{"formula": "PtCo2Pd5", "sg": "Pm, monoclinic", "xc": "PBE", "net magnetic moment μ [Bohr magnetons per atom]": 0.73}
{"formula": "GdRh3B", "sg": "Pm-3m, cubic", "case": "ε = -3.6% along [001], all other strain components zero", "xc": "r2SCAN", "net magnetic moment μ [Bohr magnetons per atom]": 1.29, "experimental value": "unstrained GdRh3B (cubic perovskite, Pm-3m): saturation moment per atom 1.384 μB (powder, in a saturating field, SQUID magnetometry)"}
{"formula": "VPtTe4", "sg": "P2/m, monoclinic", "xc": "vdW-DF-cx", "net magnetic moment μ [Bohr magnetons per atom]": 0.26}
{"formula": "CrNb3C2N2", "sg": "P-6m2, hexagonal", "xc": "PBE", "remark": "not the ground state", "net magnetic moment μ [Bohr magnetons per atom]": 0.25}
{"formula": "CdZnMn4O8", "sg": "F222, orthorhombic", "case": "biaxial ε∥ = +3%, (001) plane", "xc": "LDA+U", "net magnetic moment μ [Bohr magnetons per atom]": 0.00}
{"formula": "FeCo2Ni4Au", "sg": "Pmm2, orthorhombic", "case": "biaxial ε∥ = +1%, (100) plane", "xc": "PBEsol", "net magnetic moment μ [Bohr magnetons per atom]": 1.03}
{"formula": "Ca2CuVF10", "sg": "P-1, triclinic", "xc": "r2SCAN", "net magnetic moment μ [Bohr magnetons per atom]": 0.00}
{"formula": "L10 MnNi", "case": "at a pressure of 12 GPa", "xc": "PBE", "net magnetic moment μ [Bohr magnetons per atom]": 0.00}